With r2SCAN0, we obtain for ZnGa2Se4 (space group Fd-3m) (-3% uniaxial strain along [110]) a calculated smallest valence-to-conduction band gap at the same k-point of 2.303 eV. When unstrained ZnGa2Se4 (defective stannite, I-42m) is measured, the band gap is 2.44 eV (single crystal, 0 K, temperature-dependent optical absorption).
With M06-2X, we obtain for AgPdK$_5$O$_2$ (space group P4/mmm) (remark: doubtful) a calculated smallest valence-to-conduction band gap at the same k-point of 3.332 eV.
Calculations on MgGeZnSe3 (space group P3m1) (at 0.5 GPa) with SCAN+rVV10 yield a calculated smallest valence-to-conduction band gap at the same k-point of 1.282 eV.
With HSE06, we obtain for Ga$_3$Cu$_3$SiSe$_8$ (space group P$\bar{4}$) a calculated smallest valence-to-conduction band gap at the same k-point of 2.015 eV.
With GGA-PBEsol, we obtain for SbF$_3$ (antimony(III) fluoride) (space group Fm$\bar{3}$m) a calculated smallest valence-to-conduction band gap at the same k-point of 3.493 eV.
Calculations on C$_7$H$_6$ClNO$_2$ (space group P$\bar{1}$) with HSE06+D3 yield a calculated smallest valence-to-conduction band gap at the same k-point of 4.730 eV.
Calculations on Li6UO6 (space group R-3m) (+3% uniaxial strain along [1-100], other dimensions held) with DD-RSH-CAM yield a calculated smallest valence-to-conduction band gap at the same k-point of 6.537 eV.
Calculations on orthorhombic magnesium metasilicate perovskite with HSE06 yield a calculated smallest valence-to-conduction band gap at the same k-point of 8.058 eV. As measured, MgSiO3 (enstatite, Pbca) has a band gap of 8.8 eV (300 K, normal-incidence specular reflectance).